Calculated properties

orthorhombic LiYAlSi2(100) slab (space group Imm2), film thickness 6.0 Å / GGA-PBE / computed VBM–CBM gap 0.00 eV
AlGaPAs (space group Pmc21), (010) surface, 6.8 Å film / HSE06@PBE / computed VBM–CBM gap 1.89 eV
Li4NF (space group I41/a), (001) surface, 4.9 Å film / LAK / computed VBM–CBM gap 0.82 eV
rhombohedral BiSbTe3 (space group R3m), free-standing 2D crystal, 3L / HSE / computed VBM–CBM gap 0.55 eV
Sn2SSe, free-standing 2D crystal / HSE (remark: doubtful: the k-points may have missed a band edge, or a crossing of bands) / computed VBM–CBM gap 1.56 eV
tetragonal RuPdZnPb (space group P4mm) / PW91 / computed VBM–CBM gap 0.00 eV
zinc blende gallium(III) nitride(110) slab, film thickness 4.8 Å / HSE / computed VBM–CBM gap 2.31 eV [observed: bulk GaN (cubic, F-43m): band gap = 3.3 eV]
β-tin(IV) nitride(0001) slab, film thickness 6.9 Å / PBE+D3(BJ) / computed VBM–CBM gap 0.22 eV [observed: bulk Sn3N4 (Fd-3m): band gap = 1.6 eV (powder, soft X-ray absorption and emission spectroscopy)]
orthorhombic SiSn(100) slab (space group Pmm2), 10.7 Å thick hydrogen-passivated film / HSE / computed VBM–CBM gap 1.49 eV
tetragonal PtPb4 (space group P4/nbm) / r2SCAN+SOC / computed VBM–CBM gap 0.00 eV [observed: band gap = 0 eV (a metal, no gap)]
monoclinic KY2AgO4(010) slab (space group C2/m), film thickness 6.8 Å / GGA-PBEsol / computed VBM–CBM gap 2.63 eV
tetragonal Sr4Hf2ZrTiO12 (space group P4/m) / HSE / computed VBM–CBM gap 4.36 eV
trigonal SrMn2P2(11-20) slab (space group P-3m1), film thickness 7.5 Å / GGA-PBEsol / computed VBM–CBM gap 0.00 eV
chalcopyrite lithium indium selenide(110) slab (space group I-42d), film thickness 6.3 Å / PBEsol+D3(BJ) / computed VBM–CBM gap 1.81 eV [observed: bulk LiInSe2 (Pna21): band gap = 2.83 eV (298 K)]
alpha-cesium hydrogen difluoride(100) slab, film thickness 12.2 Å / HSE06@PBE / computed VBM–CBM gap 8.42 eV
tetragonal SnGeS4 (space group I-4) / HSE / computed VBM–CBM gap 3.14 eV